| crystal | symmetry | case | functional | remark | result | experimental value |
|---|---|---|---|---|---|---|
| Hf-Pd compound HfPd2 | #139 | - | PET-OMat-S (machine-learned potential) | - | modulus of rigidity (Hill average) 43.57 GPa; isotropic Young's modulus in the Voigt–Reuss–Hill (VRH) scheme 119.4 GPa; C11 184.0 GPa; C12 161.0 GPa; C13 115.3 GPa; C33 223.0 GPa | - |
| barium thallium oxide BaTlO3 | #221 | - | MACE-MPA-0 (machine-learned potential) | - | average volume per atom 16.7 Å3/atom | - |
| FeTa6C3S6 | #12 | - | PBEsol | - | density 10.09 g/cm^3; mean nearest-neighbour distance 2.231 Å; lattice parameter a 5.646 Å; b lattice parameter 9.772 Å; unit-cell edge length c 8.387 Å; conventional-cell β 103.1 degrees | - |
| MnPd2In | Fm-3m | +2% biaxial strain in the (001) plane | SCAN+rVV10 | - | magnetic moment 1.10 μ_B/atom | - |
| Cr2B | Fddd | +4.5% uniaxial strain along [100], other dimensions held | HSE06 | - | computed band gap 0.00 eV | unstrained Cr2B (Fddd): band gap 0 eV (a metal, no gap) |
| beryllium zinc mercury telluride BeZnHg3Te5 | #6 | -3% (001) biaxial strain | r2SCAN | - | average volume per atom 30.2 Å3/atom | - |
| Zr-Fe-Ir compound Zr4FeIr3 | #139 | - | PBEsol | - | density 12.12 g/cm^3; mean nearest-neighbour distance 2.782 Å; lattice parameter a 4.615 Å; unit-cell edge length c 12.82 Å; average Zr-site bond length (14 nearest neighbors) 2.996 Å | - |
| YScC3N6 | Cm | - | PBEsol | - | optical absorption threshold at 10 per micron 3.113 eV; spectral reflectance at 589 nm 21.08 %; n(589 nm) 2.698; extinction coefficient at 589 nm 0.011; n(193 nm) 2.021; extinction coefficient at 193 nm 1.409 | - |
| V2Ag2MgBaO8 | #147 | -1.6% uniaxial deformation along [0001] | r2SCAN | - | average volume per atom 13.4 Å3/atom | - |
| silicon tetrachloride | #217 | at a pressure of 1.5 GPa | r²SCAN+D4 | - | average volume per atom 28.0 Å3/atom | - |
| ordered Mg0.6Hg0.4Se | #119 | -0.75% (001) biaxial strain | LDA | - | hole effective mass (harmonic mean over directions) 0.281 m_0 | - |
| Ru-Pt-Ni-Al compound RuPt2NiAl4 | #65 | - | PBEsol | - | heat of formation -0.82 eV per atom | - |
| ordered ZrSe2.5S0.5 | #6 | - | r²SCAN+D3(BJ) | - | average Zr-site bond length (8 nearest neighbors) 2.756 Å | - |
| tungsten trioxide | #221 | - | r2SCAN | doubtful | effective mass of electrons 0.26 m_0 | WO3 (P21/c): electron mass 0.9 m_e (298 K, approximate value) |
| SiNbO4 | #119 | - | PBEsol | - | average volume per atom 10.9 Å3/atom | - |
| Ge3Si3C4 | R3m | at 2 GPa | rev-vdW-DF2 | - | average volume per atom 13.0 Å3/atom | - |
| stannite-type copper cadmium tin sulfide | - | uniaxially strained by +1% along [110], zero transverse strain | PBEsol | - | ΔE vs. the undeformed cell 0.664 meV/atom; uniaxial tensile stress (negative in compression) 1.184 GPa | - |
| FrLiHgSe2 | I-4m2 | - | PET-MAD-S 1.6 (machine-learned potential) | - | lowest optical phonon frequency at Γ (imaginary shown as negative) 38.14 cm-1 | - |
| Cs3SO4Cl | #215 | - | PBEsol | without LO-TO splitting | highest optical phonon frequency at Γ 1006 cm-1 | - |
| Xe | Fm-3m | - | LDA | - | modulus of rigidity (Hill average) 3.17 GPa; isotropic Young's modulus in the Voigt–Reuss–Hill (VRH) scheme 8.13 GPa; C11 8.82 GPa; C12 4.94 GPa; C44 4.41 GPa | - |
| Ti5Mn3 | P4/mmm | on the lattice of Zr5Mn3 | PBEsol | doubtful | spectral reflectance at 589 nm 61.30 %; n(589 nm) 4.249; extinction coefficient at 589 nm 4.046; n(193 nm) 0.860; extinction coefficient at 193 nm 1.956 | - |
| Ti4SnSe6Te4 | P3m1 | on the lattice of Hf4SnSe6Te4 | HSE06 | - | density of states within about 0.4 eV of the Fermi energy 0.239 states/eV per atom | - |
| calcium yttrium selenide CaYSe2 | #166 | +4.5% (0001) biaxial strain | PET-MAD-S 1.6 (machine-learned potential) | - | ΔE vs. the undeformed cell 29.23 meV/atom; mean in-plane stress σ∥ (positive = tensile) 4.270 GPa | - |
| RuSn2 | I4/mcm | - | HSE06 | - | bulk modulus 141 GPa | - |
| C9H11NO3 | #1 | at a pressure of 1 GPa | HSE06+D3(BJ) | - | average volume per atom 8.5 Å3/atom | C9H11NO3 (P1) at ambient pressure: volume 9.32 Å³/atom (173 K, diffraction) |
| Mn-Co-Sn compound Mn2CoSn | #216 | at a pressure of 10 GPa | r2SCAN | - | average volume per atom 13.9 Å3/atom | - |
| Hf-Cr-Co compound Hf5CrCo4 | #123 | - | PET-OMat-S (machine-learned potential) | without LO-TO splitting | highest optical phonon frequency at Γ 227 cm-1 | - |
| Sn2Pb5Se2Te5 | #160 | - | SevenNet-l3i5 (machine-learned potential) | - | lowest optical phonon frequency at Γ (imaginary shown as negative) 20.27 cm-1 | - |
| In3Al3P4As2 | P3m1 | +3% biaxial strain in the (0001) plane | DD-r²SCANH | - | computed band gap 1.80 eV | - |
| Hf2NbSnS8 | P2/m | - | LDA (VWN) | - | density of states within about 0.4 eV of the Fermi energy 0.272 states/eV per atom | - |
| TaPtS2Se2 | P2/m | at 2 GPa | r²SCAN+D3(BJ) | - | lattice parameter a 5.599 Å; b lattice parameter 3.555 Å; unit-cell edge length c 6.052 Å; density 8.244 g/cm^3; mean nearest-neighbour distance 2.461 Å; shortest center-to-vertex distance in the Se coordination polyhedron 2.555 Å | - |
| Li4IrO4 | I4/m | - | PBEsol | not the ground state | lowest optical phonon frequency at Γ (imaginary shown as negative) 176.8 cm-1 | - |